TlBiSe2 (R-3m)
functional: DFT (PBE)
net magnetic moment μ: 0.00 Bohr magnetons per atom

intermetallic GdPdHg (P-62m)
functional: r2SCAN meta-GGA
maximum atomic magnetic moment μ_max: 7.14 μB
saturation magnetization: 1.32 T
magnitude of the spin polarisation P at the Fermi energy: 13 %
energy gain of the FM state over the most stable alternative spin configuration: 6 meV per magnetic atom

Cu2Mn3O8 (copper manganese oxide) (C2/m), compare: mixture
functional: DFT (PBEsol)
volume V from the PBE functional revised for solids (PBEsol): 9.82 Å^3/atom
formation energy calculated with the PBEsol functional: -1.362 eV/atom
largest atomic magnetic moment calculated with the PBEsol functional: 2.33 μB
experimental value: volume = 10.04 Å³/atom (diffraction)

1T-ZrSe2
functional: HSE06 hybrid DFT
theoretical lowest direct bandgap: 1.86 eV
experimental value: smallest direct gap = 1.61 eV

CuIn2AsSe2 (I-4m2)
functional: r2SCAN+rVV10
net magnetic moment μ: 0.00 Bohr magnetons per atom

V3Re5B4 (vanadium rhenium boride) (Amm2)
functional: r2SCAN meta-GGA
mass density: 14.07 g/cc
signed distance to the hull of all other phases (positive above): 41 meV atom⁻¹
cohesive energy E_c: 6.87 eV/atom
density of states at the Fermi level: 0.63 per eV per atom

TlAs2O6 (P-31m)
functional: r2SCAN meta-GGA
signed distance to the hull of all other phases (positive above): 56 meV atom⁻¹
density of states at the Fermi level: 0.23 per eV per atom

CuScS2 (P3m1)
functional: r2SCAN+rVV10
mean atomic volume: 17.9 Å^3/atom
experimental value: volume = 18.40 Å³/atom (diffraction)

ordered NbSe1.5S0.5 (P3m1)
functional: r2SCAN+rVV10
mass density: 5.82 g/cc
signed distance to the hull of all other phases (positive above): 8 meV atom⁻¹
cohesive energy E_c: 5.18 eV/atom
density of states at the Fermi level: 0.40 per eV per atom

Cs13Fe2O5 (cesium iron oxide) (P2)
functional: r2SCAN meta-GGA
mass density: 2.60 g/cc
signed distance to the hull of all other phases (positive above): 34 meV atom⁻¹
cohesive energy E_c: 2.50 eV/atom
density of states at the Fermi level: 0.30 per eV per atom

Rb3LuV2O8 (rubidium lutetium vanadium oxide) (P-3m1)
functional: r2SCAN+rVV10
mean atomic volume: 16.8 Å^3/atom

Cs2KNiO4 (cesium potassium nickel oxide) (P2_1/m)
functional: r2SCAN+rVV10
maximum atomic magnetic moment μ_max: 2.09 μB
saturation magnetization: 0.00 T
energy gain of the FM state over the most stable alternative spin configuration: -17 meV per magnetic atom

intermetallic AuBe2 (P-62m)
functional: r2SCAN meta-GGA
mass density: 10.57 g/cc
cohesive energy E_c: 3.66 eV/atom
density of states at the Fermi level: 0.18 per eV per atom

LuBS3 (Pna21)
functional: HSE06 hybrid DFT
theoretical lowest direct bandgap: 3.32 eV

B2O3 (P1)
functional: r2SCAN0
theoretical lowest direct bandgap: 11.95 eV
mass density: 3.20 g/cc
signed distance to the hull of all other phases (positive above): 16 meV atom⁻¹
experimental value: B2O3 (amorphous, vitreous): density = 1.8766 g/cm³ (273 K)

Na4Co2Ge3O10 (C2/m)
functional: r2SCAN+U
net magnetic moment μ: 0.00 Bohr magnetons per atom

PdPt2Te4 (palladium platinum telluride) (R-3m)
functional: r2SCAN+rVV10
mean atomic volume: 23.5 Å^3/atom

Li2AlRhO4 (lithium aluminum rhodium oxide) (Cm), no spin
functional: r2SCAN+U
E_f: -2.20 eV/atom

intermetallic MoAu2 (Immm)
functional: r2SCAN meta-GGA
E_f: 0.32 eV/atom

Ra2NdBiO6 (radium neodymium bismuth oxide) (C2/m)
functional: r2SCAN meta-GGA
mean atomic volume: 17.3 Å^3/atom

CsMn2Be2As3 (Pmma)
functional: r2SCAN+rVV10
net magnetic moment μ: 0.00 Bohr magnetons per atom

Hg4ReO4 (mercury rhenium oxide) (Fddd)
functional: r2SCAN meta-GGA
E_f: -0.92 eV/atom

ZnWTeO6 (I222)
functional: r2SCAN meta-GGA
mass density: 5.89 g/cc
signed distance to the hull of all other phases (positive above): 65 meV atom⁻¹
cohesive energy E_c: 4.91 eV/atom

monoclinic RbYW2O8
functional: HSE06 hybrid DFT
theoretical VBM–CBM gap: 5.20 eV

Li7N2Cl (Imm2)
functional: r2SCANh
theoretical lowest direct bandgap: 3.14 eV
mass density: 1.85 g/cc

Cr2TiO4 (chromium titanium oxide) (Fd-3m), transition: Curie
functional: r2SCAN+U fit to orders, Monte Carlo
Curie point from a fit to magnetic orderings: 175 K

UAsN (I4/mmm)
functional: r2SCAN+rVV10
E_f: -1.32 eV/atom

intermetallic Sm2Rh15 (R-3m)
functional: DFT (PBE)
mass density: 11.20 g/cc
signed distance to the hull of all other phases (positive above): 63 meV atom⁻¹
density of states at the Fermi level: 1.24 per eV per atom

ordered InI0.5Br0.5 (Amm2)
functional: HSEsol
net magnetic moment μ: 0.00 Bohr magnetons per atom

Li6PdBr8 (lithium palladium bromide) (Fm-3m)
functional: a learned potential, which relaxed it where DFT didn't
volume after relaxation with a machine-learning potential only: 21.01 Å^3/atom
formation energy of the structure optimised solely with a machine-learnt potential: -1.481 eV/atom
MLIP E_hull (MLIP-relaxed structure): 33 meV atom⁻¹

intermetallic LiGa4 (I4/m)
functional: DFT (PBE)
net magnetic moment μ: 0.00 Bohr magnetons per atom

Sr2NHF2 (P3m1)
functional: HSE06 hybrid DFT
theoretical lowest direct bandgap: 4.36 eV